{"formula": "cubic TaZn3", "sg": "Pm-3m, no. 221", "xc": "LDA", "bulk modulus [GPa]": 174}
{"formula": "Cd3S2Te", "sg": "P3m1", "xc": "LDA", "bulk modulus [GPa]": 65}
{"formula": "trigonal TaVCN", "sg": "P31m, no. 157", "xc": "PET-OMAD-S (machine-learned potential)", "bulk modulus [GPa]": 291}
{"formula": "PbFCl-type lanthanum oxyiodide", "xc": "PBEsol+SOC", "remark": "doubtful: it relaxed to a cell whose proportions differ from the given one's by over 8%", "bulk modulus [GPa]": 23}
{"formula": "Li2PtIn", "sg": "F-43m", "xc": "r2SCAN", "bulk modulus [GPa]": 80}
{"formula": "orthorhombic WMo2Si6", "sg": "C222, no. 21", "xc": "PBEsol", "bulk modulus [GPa]": 226}
{"formula": "Cu (copper)", "xc": "PBEsol", "bulk modulus [GPa]": 168, "measured": "bulk modulus 140 GPa (293 K, soft)"}
{"formula": "orthorhombic ordered GaP0.25As0.5Sb0.25", "sg": "Amm2, no. 38", "xc": "GFN1-xTB (tight binding)", "bulk modulus [GPa]": 59}
{"formula": "CSi2", "sg": "P3m1", "xc": "r2SCAN", "bulk modulus [GPa]": 148}
{"formula": "low quartz (silica)", "xc": "PBE", "bulk modulus [GPa]": 31, "measured": "bulk modulus 38 GPa (quartz, 300 K)"}
{"formula": "trigonal WCoCu", "sg": "P3_112, no. 151", "xc": "MACE-MPA-0 (machine-learned potential)", "bulk modulus [GPa]": 229}
{"formula": "WC-type niobium nitride", "xc": "LDA", "bulk modulus [GPa]": 354, "measured": "NbN (hexagonal epsilon-NbN, P63/mmc): bulk modulus 360 GPa (powder, synchrotron XRD in diamond-anvil cell)"}
{"formula": "rhombohedral YAl4N5", "sg": "R-3m, no. 166", "xc": "SevenNet-0 (machine-learned potential)", "bulk modulus [GPa]": 226}
{"formula": "L21 TaRu2Al", "xc": "PBE", "bulk modulus [GPa]": 241}
{"formula": "Ti3SnC4", "sg": "P-43m", "xc": "PET-OMat-S (machine-learned potential)", "bulk modulus [GPa]": 144}
{"formula": "NbMoN2", "sg": "P-3m1", "xc": "MACE-MPA-0 (machine-learned potential)", "bulk modulus [GPa]": 384}
{"formula": "rhombohedral TiMoCN", "sg": "R3m, no. 160", "xc": "MACE-MPA-0 (machine-learned potential)", "bulk modulus [GPa]": 253}
{"formula": "trigonal SiSSe", "sg": "P3m1, no. 156", "xc": "LDA", "bulk modulus [GPa]": 46}
{"formula": "rhombohedral YIn2GaO6", "sg": "R3, no. 146", "case": "on the lattice of BiIn2GaO6", "xc": "PET-MAD-S 1.6 (machine-learned potential)", "bulk modulus [GPa]": 148}
{"formula": "PtCoAl4", "sg": "I422", "xc": "MACE-MPA-0 (machine-learned potential)", "bulk modulus [GPa]": 131}
{"formula": "trigonal ordered GaTe0.5Se0.5", "sg": "P3m1, no. 156", "xc": "PBE+D3(BJ)", "bulk modulus [GPa]": 29}
{"formula": "orthorhombic K2LiSb", "sg": "Cmcm, no. 63", "xc": "PBE", "bulk modulus [GPa]": 15}
{"formula": "trigonal Ga5ScN6", "sg": "P3m1, no. 156", "xc": "PET-OMAD-S+D3(BJ) (machine-learned potential)", "bulk modulus [GPa]": 178}
{"formula": "monoclinic VTaC2", "sg": "P2/m, no. 10", "xc": "MACE-MPA-0 (machine-learned potential)", "bulk modulus [GPa]": 304}
{"formula": "tetragonal ordered Zn0.5Hg0.5Se", "sg": "P-4m2, no. 115", "xc": "PBE", "bulk modulus [GPa]": 49}
{"formula": "Ag (silver)", "xc": "PBE", "bulk modulus [GPa]": 92, "measured": "bulk modulus 100 GPa (approximate value)"}
{"formula": "B1 zirconium nitride", "xc": "revPBE", "bulk modulus [GPa]": 242, "measured": "bulk modulus 248 GPa"}
{"formula": "trigonal ordered CuIn0.5Al0.5S2", "sg": "P-3m1, no. 164", "xc": "PBE", "bulk modulus [GPa]": 66}
{"formula": "MoRu3", "sg": "Pm-3m", "xc": "r2SCAN+rVV10", "bulk modulus [GPa]": 327}
{"formula": "monoclinic AgCuAl", "sg": "C2/m, no. 12", "xc": "PET-OMAD-S (machine-learned potential)", "bulk modulus [GPa]": 117}
{"formula": "cubic perovskite CsCaCl3", "sg": "Pm-3m", "xc": "PET-OMat-S (machine-learned potential)", "bulk modulus [GPa]": 24, "measured": "bulk modulus 25.3 GPa (cubic perovskite, 290 K, high-pressure neutron powder diffraction)"}
{"formula": "cubic BaMoO3", "xc": "PET-OMat-S (machine-learned potential)", "bulk modulus [GPa]": 150}